ordered PbTe0.25S0.25Se0.5 (space group #99), periodic 1/1 multilayer by PBEsol → electron band mass 0.26 m_e
ScInAlN3 (space group #107) by PBEsol → formation energy -1.0 eV atom⁻¹
InS, sheet by LDA → ionization potential (IP) 6.6 eV
ZrNbN2 (space group P4/mmm) by r2SCAN → DOS within ~0.4 eV of E_F 0.438 states/eV per atom
ordered TaSn0.5Si0.5C2 (space group #156), periodic 1/1 multilayer by PBEsol → formation energy 0.4 eV atom⁻¹
2H-CuScO2 (space group #194) by optB88-vdW (remark: doubtful) → harmonic mean of the directional hole effective masses 1.957 m_e
WTe2, 2D sheet, 2L, θ = 180°, Te-over-hollow registry by PBEsol → ionization potential (IP) 4.7 eV
ordered AlAs0.5Sb0.5 (space group #160) by LDA → formation energy -0.3 eV atom⁻¹
L10 NiFe (space group P4/mmm) by MS2 → cell volume per atom 11 Å³ per atom [lab value: volume = 11.49 Å³/atom (diffraction)]
ordered AlSe0.5S0.5, 2D sheet by BLYP+D3 (remark: doubtful) → electron affinity χ 3.4 eV
Y2Nb2N4SeS (space group P-6m2), 1 + 1 superlattice by r2SCAN (remark: doubtful: it includes the strain energy of another functional's geometry) → formation energy -1.6 eV atom⁻¹
NbS2, 2D sheet, bilayer, one layer rotated by 180°, S directly above Nb by PBE+D3(BJ) → DOS within ~0.2 eV of E_F 0.852 states/eV per atom, bilayer binding energy 0.509 J/m^2
ordered Ta0.5Nb0.5P (space group #44) by PBE → calculated energy gap 0.0 eV
vacancy-ordered double perovskite Rb2SnCl6 (space group Fm-3m) by GW (G0W0 from PBE) → calculated energy gap 5.0 eV [lab value: optical gap = 4.42 eV (powder, diffuse reflectance)]
Ba2CuO2Te (space group #123) by WC → DOS within ~0.4 eV of E_F 0.315 states/eV per atom
Bi2Te3, 2D sheet, bilayer, 0° twist, Te over deeper-lying Te by PBE+D3(BJ) → ionization potential (IP) 5.0 eV
hcp Hf by PBE → cell volume per atom 22 Å³ per atom [lab value: volume = 22.35 Å³/atom (diffraction)]
CdInAlS4, sheet, two layers, turned 180°, S over a deeper S by PBE+D3(BJ) (remark: doubtful) → electron affinity χ 4.2 eV
MoTe2, 2D sheet, bilayer, one layer rotated by 180°, Te directly above Mo by PBEsol → ionization potential (IP) 3.9 eV
ZrAsBr, sheet by r2SCAN (remark: doubtful) → electron affinity χ 3.5 eV
Pb2CSn (space group #156) by PBEsol → calculated energy gap 0.0 eV
Ti2NbVSi3Pd (space group Pmm2), 1 + 1 superlattice by optB86b-vdW → DOS within ~0.4 eV of E_F 0.681 states/eV per atom
GeBiSbS4, 2D sheet, 2L, parallel orientation, S eclipsing S by HSE03 (remark: doubtful: the step to a band edge, which was taken from another method's bands, may not hold here) → calculated energy gap 0.0 eV
CuAu-ordered GaP0.5As0.5 by GW (G0W0 from PBE) → calculated energy gap 1.7 eV [lab value: GaP0.5As0.5 (alloy, F-43m): band gap = 2.0 eV (300 K)]
WC-type TaC (space group #187) by BLYP → DOS within ~0.4 eV of E_F 0.767 states/eV per atom
Au2AgIn (space group #25) by PBEsol → cell volume per atom 18 Å³ per atom
PbGeSn2S2Se2 (space group P4/mmm), 3 + 3 superlattice by PBE → formation energy -0.4 eV atom⁻¹
PdAs2 (space group #15) by PBEsol → harmonic mean of the directional hole effective masses 0.197 m_e, shear modulus (VRH average) 43.14 GPa, Young's modulus (Voigt–Reuss–Hill average) 111.5 GPa, polycrystalline Poisson's ratio ν (Hill average) 0.293, v_L (polycrystal) 4.478 km/s, S-wave velocity of the polycrystalline material 2.424 km/s
ZrNbCN (space group #129), periodic 2/2 multilayer by MACE-MPA-0 (machine-learned potential) → cell volume per atom 12 Å³ per atom
HfS2, 2D sheet, bilayer, one layer rotated by 180°, S directly above Hf by LDA → bilayer binding energy 0.170 J/m^2
HgZnTeSe (space group R3m) by r2SCAN+SOC (remark: doubtful: it includes the strain energy of another functional's geometry) → formation energy -0.4 eV atom⁻¹
AgAu (space group P4/mmm), 1 + 1 superlattice by PBEsol (remark: doubtful) → average nearest-neighbour interatomic distance 2.843 Å